| Formula | Symmetry | Case | Theory | Remark | Highest phonon wavenumber at q = 0 (without LO–TO splitting) [1/cm] | observed |
|---|---|---|---|---|---|---|
| Cs4SiGeS6 | Cm | - | PBEsol | without LO-TO splitting | 571 | - |
| HfSSe | P21/m | - | rVV10 | without LO-TO splitting | 298 | - |
| MgLaGe2 | P4/mmm | lattice parameters set to MgLaSn2 values | MACE-MPA-0 (machine-learned potential) | without LO-TO splitting | 168 | - |
| CsFeF6 | R-3m | - | HSE06 | without LO-TO splitting | 686 | - |
| KLuO2 | R3m | - | PET-OMat-S (machine-learned potential) | without LO-TO splitting | 485 | - |
| cubic indium phosphide | F-43m | -1.5% biaxial strain parallel to (110) | PBEsol | without LO-TO splitting | 305 | InP (F-43m): highest zone-centre phonon = 304 cm⁻¹ (at room temperature, by Raman scattering, on a single crystal) |
| Ga3Al2As4Sb | Cm | - | GFN1-xTB (tight binding) | without LO-TO splitting | 345 | - |
| TiSiC2 | R3m | -1% biaxial strain in the (0001) plane | PBEsol | without LO-TO splitting | 820 | - |
| Pb5SnS2Te4 | Pm | -1.2% biaxial strain parallel to (100) | PET-OMAD-S (machine-learned potential) | without LO-TO splitting | 174 | - |
| chalcopyrite zinc tin arsenide | - | +0.5% biaxial strain parallel to (001) | HSE06 | without LO-TO splitting | 234 | - |
| Ti3NbZn2 | P4/mmm | - | PBEsol | without LO-TO splitting | 250 | - |
| In2AlP3 | Cmc21 | - | PBEsol | without LO-TO splitting | 424 | - |